Crystal & Space group & System & Theory & Remark & Result & experimental value \\
\hline
WMoGe4 & Cmmm & - & OFR2 & - & volume per atom 14.9 Å3/atom & - \\
zinc oxide ZnO & F-43m, no. 216 & - & mBEEF & - & volume per atom 12.1 Å3/atom & ZnO (P63mc): volume 11.90 Å³/atom (298 K, diffraction) \\
lead magnesium zinc selenide PbMg3Zn2Se6 & Cm, no. 8 & - & hybrid DFT (HSE06) & - & ΔHf -1.02 eV per atom & - \\
rubidium mercury gold sulfide RbHgAuS2 & Cmme, no. 67 & - & DFT (r2SCAN) & without LO-TO splitting & highest-frequency Γ mode without LO–TO splitting 333 cm-1 & - \\
LiLa2AuO2Te2 & P-4m2, no. 115 & +0.75% biaxial strain in the (001) plane & DFT (r2SCAN) & - & lowest optical-branch frequency at the BZ center (negative for an imaginary mode) 30.30 cm-1; relative permittivity εr (electronic contribution, averaged over directions) 7.646; isotropically averaged refractive index n(λ → ∞) 2.765 & - \\
antiperovskite Sr3SnO & - & - & DFT (LDA) & - & ΔHf -1.71 eV per atom & - \\
Ca2SnSe2S & Imm2 & - & DFT-PBEsol & - & volume per atom 25.0 Å3/atom & - \\
Cd2PbS2Te & I-4m2, no. 119 & - & DFT-PBEsol & without LO-TO splitting & highest-frequency Γ mode without LO–TO splitting 248 cm-1 & - \\
sodium oxide NaO & P6_3/mmc, no. 194 & - & PBE0 & - & calculated electronic band gap 4.63 eV & - \\
Cd3SbCl3 & Pm, no. 6 & - & DD-PBE0 & - & calculated electronic band gap 1.85 eV & - \\
Ti2P2TeSe & Imm2 & - & MS2 & - & calculated electronic band gap 0.00 eV & - \\
intermetallic Hf2VMoGa2 & P-4m2, no. 115 & - & DFT (r2SCAN) & - & cell parameter a 3.715 Å; length of lattice vector c 7.378 Å; density 10.49 g cm⁻³; average nearest-neighbor distance 2.671 Å & - \\
In2AsSb & I-42d & - & rSCAN & doubtful: it includes the strain energy of another functional's geometry & ΔHf -0.30 eV per atom & - \\
Cs3RbK2Au3Cl3 & Cm, no. 8 & - & DFT-PBEsol & - & ΔHf -1.03 eV per atom & - \\
magnesium gallium nitride Mg3GaN & Pm-3m, no. 221 & - & DFT-PBEsol & - & volume per atom 15.5 Å3/atom & - \\
yttrium magnesium boride YMgB4 & P6/mmm, no. 191 & 1 + 1 superlattice & r²SCAN+SOC & - & volume per atom 10.9 Å3/atom & - \\
magnesium calcium zinc selenide MgCaZn3Se5 & Imm2, no. 44 & - & DFT-PBEsol & - & ΔHf -0.96 eV per atom & - \\
yttrium gold oxide Y2AuO2 & I4/mmm, no. 139 & - & hybrid DFT (HSE06) & - & volume per atom 17.9 Å3/atom & - \\
ordered BaSn0.75Ge0.25O3 & P1, no. 1 & - & MACE-MPA-0 (machine-learned potential) & - & ΔHf -2.28 eV per atom & - \\
ordered Cd0.4Zn0.6S0.8Se0.2 & Imm2, no. 44 & - & DFT-PBEsol & doubtful & relative permittivity εr (electronic contribution, averaged over directions) 6.546; lattice thermal conductivity (κxx + κyy + κzz)/3 at 300 K 8.382 W/m-K; Tr(κL)/3 at 300 K with zero isotopic mass variance 8.714 W/m-K; isotropically averaged refractive index n(λ → ∞) 2.558 & - \\
intermetallic Sc3Zr2TiCo6 & Cmmm, no. 65 & +2.4% biaxial strain in the (001) plane & PET-OMat-S (machine-learned potential) & - & volume per atom 15.8 Å3/atom & - \\
intermetallic NiAu2In4 & R-3m, no. 166 & - & PBEsol+DMFT & - & largest long-lived d-shell local moment in the paramagnetic state 0.056 μB; highest instantaneous on-site magnetic moment of the d electrons 0.964 μB; quasiparticle mass enhancement 1.091 & - \\
In4Sb3Bi & P-43m & +1.5% biaxial strain in the (001) plane & LDA+SOC & - & E_strained − E_unstrained 2.624 meV per atom; average in-plane normal stress (+ tensile, − compressive) 0.803 GPa & - \\
ordered CdS0.5Se0.5 & I4_1/amd, no. 141 & -0.75% biaxial strain in the (001) plane & CHGNet 0.3.0 (machine-learned potential) & - & lowest optical-branch frequency at the BZ center (negative for an imaginary mode) -84.74 cm-1 & - \\